With r2SCAN, we obtain for CuAlSTe (space group Cc) a theoretical smallest direct gap of 1.824 eV.
With HSE06+D3, we obtain for CdI2-type silicon(IV) sulfide a theoretical smallest direct gap of 2.911 eV.
Calculations on the (10-10) facet of Ga3As2Sb (space group P31m, No. 157) (6.2 Å thick) with r2SCAN yield a theoretical smallest direct gap of 1.375 eV.
Calculations on the (010) surface of CaLaAgSe3 (space group P21/m) (8.3 Å film) with PBEsol (remark: doubtful: this method may have relaxed the cell to another structure than the given one) yield a theoretical smallest direct gap of 1.807 eV.
Calculations on a free-standing 2D crystal of lead tin sulfide (PbSnS2) (space group P21/c, No. 14) (1L) with GW (G₀W₀@r2SCAN) yield a theoretical smallest direct gap of 2.877 eV.
Calculations on the (0 1 0) facet of AcCN2F (space group P21/m, No. 11) (12.3 Å thick) with mBEEF yield a theoretical smallest direct gap of 4.031 eV.
With r2SCAN, we obtain for a (001)-oriented slab of hafnium tin oxide (HfSnO4) (~10 Å thick, indexed on the ordered crystal's axes, outermost O replaced by Se) a theoretical smallest direct gap of 0.492 eV.
With HSE06+D3, we obtain for a free-standing 2D crystal of AsP5 (space group Cm, No. 8) (2-layer-thick film) a theoretical smallest direct gap of 1.279 eV.
With rev-vdW-DF2, we obtain for a free-standing 2D crystal of magnesium tin oxide (MgSn7O8) (space group Amm2, No. 38) (2-layer-thick film) a theoretical smallest direct gap of 1.635 eV.
Calculations on a free-standing 2D crystal of BiSF (space group P3m1, No. 156) (2-layer-thick film) with HSE12 yield a theoretical smallest direct gap of 2.168 eV.
With HSE12s+SOC, we obtain for the (1 1 0) facet of potassium gold chloride (K5AuCl4) (space group C2/m, No. 12) (12.6 Å thick) a theoretical smallest direct gap of 3.751 eV.
Calculations on the (0 1 0) facet of HgSbTeI (space group Cm, No. 8) (10.6 Å thick) with TASK yield a theoretical smallest direct gap of 1.435 eV.
Calculations on the (1 0 0) facet of Na2TlPS4 (space group I-42m, No. 121) (14.1 Å thick) with HISS+SOC yield a theoretical smallest direct gap of 3.421 eV.
Calculations on the (010) surface of MgInBr3 (space group Pnma) (5.9 Å film) with HSE06 yield a theoretical smallest direct gap of 4.179 eV.
With r2SCAN, we obtain for a (110)-oriented slab of potassium sodium phosphide (KNa2P) (~8 Å thick, indexed on the ordered crystal's axes, outermost Na replaced by Li) a theoretical smallest direct gap of 0.644 eV.
With HSE06+D3, we obtain for a free-standing 2D crystal of CdAt2 (space group R-3m, No. 166) (4-layer-thick film) a theoretical smallest direct gap of 2.383 eV and a hole mass (harmonic mean over directions) of 0.645 m_e.
With HSE06, we obtain for the (11-20) surface of In3AlAs2Sb2 (space group P3m1) (8.8 Å film) a theoretical smallest direct gap of 1.635 eV.
Calculations on a free-standing 2D crystal of aluminum selenide (Al2Se5) (space group C2/m, No. 12) (4-layer-thick film) with HSE06+D3 yield a theoretical smallest direct gap of 2.409 eV.
Calculations on the (0 1 0) facet of indium gallium aluminum antimonide (InGa3AlSb5) (space group Cm, No. 8) (6.6 Å thick) with r2SCAN+D3(BJ) yield a theoretical smallest direct gap of 0.534 eV.
With HSE06, we obtain for the (0 0 1) facet of silver(I) sulfide (space group P212121, No. 19) (10.6 Å thick) a theoretical smallest direct gap of 0.935 eV. Experimentally, bulk Ag2S (P21/c) has a band gap of 0.9 eV (300 K).
Calculations on the (10-10) facet of zinc lead fluoride (ZnPbF6) (space group R-3, No. 148) (4.6 Å thick) with HSE06 yield a theoretical smallest direct gap of 1.732 eV.
Calculations on the (010) surface of Cs2Cd2SPo2 (space group C2/m) (9.4 Å film) with HSE06 yield a theoretical smallest direct gap of 2.155 eV.
Calculations on Ag2InBS4 (space group I-4) with HISS yield a theoretical smallest direct gap of 2.931 eV.
With HISS, we obtain for the (1 0 0) facet of ordered In0.2Al0.8N (space group I-4, No. 82) (7.1 Å thick) a theoretical smallest direct gap of 2.509 eV. Experiment gives In0.2Al0.8N (alloy, P63mc) a band gap of 4.44 eV (film, in the basal plane, 300 K, spectroscopic ellipsometry).